With rSCAN, we obtain for Sn3S5Se (R3) (remark: doubtful: it includes the strain energy of another functional's geometry) an E_form of -0.49 eV atom⁻¹.
Calculations on the calcium magnesium titanium oxide CaMgTi4O8 (Amm2) with MACE-MPA-0 (machine-learned potential) yield a bulk modulus K of 188 GPa.
Calculations on the (010) surface of platinum palladium silicide PtPdSi2 (Pmc21) (film 6.1 angstroms in thickness) with LDA yield an electronic DOS in a window of about ±0.2 eV centered on the Fermi energy of 0.476 states/eV per atom.
Calculations on Co2Ni intermetallic (P-3m1) with PBEsol yield a lowest optical-branch frequency at the BZ center (negative for an imaginary mode) of 128.1 1/cm.
Measurements on KZnF3 (Pm-3m) find a volume of 13.29 Å³/atom (diffraction). With PBE, we obtain for KZnF3 fluoroperovskite an average volume per atom of 14.1 Å³/atom.
Calculations on a freestanding sheet of 4Hb-TaSe2 (P63/mmc) (2L) with PBE+D3(BJ) yield an electronic DOS in a window of about ±0.2 eV centered on the Fermi energy of 0.674 states/eV per atom.
With GFN1-xTB (tight binding), we obtain for the copper silver iodide CuAgI2 (P-4m2) (remark: doubtful: the cell and its end members may not have kept one structure) a ΔE_mix vs. F-43m CuI and F-43m AgI of -8.274 meV/atom.
Calculations on the (110) surface of zinc-blende GaBi (F-43m) (17.9 Å film) with PBEsol yield a ⟨d_NN⟩ of 2.731 Å, a vertical distance between the film's topmost and bottommost nuclei of 16.23 Å and a shortest interatomic distance d_min of 2.714 Å.
Experiment gives CuO (C2/c) a volume of 10.13 Å³/atom (diffraction). Calculations on the copper oxide CuO (P42/mmc) with PBEsol yield an average volume per atom of 10.7 Å³/atom.
Calculations on Na9Sb2P (Immm) with PET-MAD-S 1.6 (machine-learned potential) yield an E_form of -0.51 eV atom⁻¹.
Calculations on the point defect Co_Ru in orthorhombic RuB2 (1 in every 8 substituted) with SCAN yield an electronic DOS in a window of about ±0.4 eV centered on the Fermi energy of 0.283 states/eV per atom.
Calculations on the (010) surface of barium antimonide BaSb2 (C2/m) (film 5.1 angstroms in thickness) with PBE yield an electron work function of 3.82 eV.
Calculations on the hafnium tantalum titanium oxide HfTa2TiO8 (Cmm2) with PBE yield an electronic DOS in a window of about ±0.4 eV centered on the Fermi energy of 0.423 states/eV per atom, a spin polarization P close to the Fermi level of 53.64 % and a maximum spin magnetic moment on a single atom of 0.749 μB.
With r2SCAN+rVV10, we obtain for a freestanding sheet of tungsten molybdenum vanadium sulfide WMoVS6 (Cm) (1-layer) an electronic DOS in a window of about ±0.2 eV centered on the Fermi energy of 0.376 states/eV per atom.
With r2SCAN+rVV10, we obtain for a sheet of InGaSe2 (Cm) (1 layer) a computed minimum direct band gap of 2.480 eV.
In the lab, Ga0.5In0.5P (alloy, F-43m) shows a band gap of 1.9 eV (298 K, direct, disordered, lattice-matched to GaAs, spectroscopic ellipsometry). Calculations on the indium gallium phosphide InGaP2 (Pmn21) with PBE+D3(BJ) yield a computed minimum direct band gap of 1.021 eV.
With LAK, we obtain for SrSbBi (P4/nmm) a computed band gap of 0.00 eV.
Calculations on the (010) surface of aluminum niobium oxide AlNbO4 (Cmmm) (film 9.7 angstroms in thickness) with CHGNet 0.3.0 (machine-learned potential) yield a surface energy per unit area of 0.40 J m⁻².
With HSE06, we obtain for Na2CaOF2 (P4/mmm) (under +1% of biaxial strain in the (001) plane (on the ordered crystal's own axes)) a computed largest eigenvalue gap in the neighborhood of the Fermi level of 3.623 eV and a computed E_LUMO − E_HOMO of 3.623 eV.
With r²SCAN, we obtain for Hf2ZrC2N (C2/m) an electronic DOS in a window of about ±0.4 eV centered on the Fermi energy of 0.191 states/eV per atom and a ΔE_mix vs. C2/m Hf2ZrN3 and C2/m Hf2ZrC3 of -67.81 meV/atom.
With GFN1-xTB (tight binding), we obtain for the copper silver iodide CuAg3I4 (P-43m) an average volume per atom of 34.3 Å³/atom.
In experiments on Li2GeTeO6 (R3), the band gap is 4.65 eV (powder, diffuse reflectance). With LDA, we obtain for Li2GeTeO6 (R3) a computed largest eigenvalue gap in the neighborhood of the Fermi level of 1.673 eV and a computed E_LUMO − E_HOMO of 1.673 eV.
Calculations on the (100) surface of Th2S3-type Ti2O3 (Pnma) (15.6 Å film) with PBEsol yield a ⟨d_NN⟩ of 1.997 Å, a vertical distance between the film's topmost and bottommost nuclei of 15.00 Å and a shortest interatomic distance d_min of 1.889 Å.
Calculations on a slab cut parallel to the (100) plane of Mg2Ge3O8 (thickness: approx. 10 Å, indexing: ordered cell, substitution: Sn for outermost Mg) with PBE+D3(BJ) yield a VBM depth below vacuum of 6.06 eV.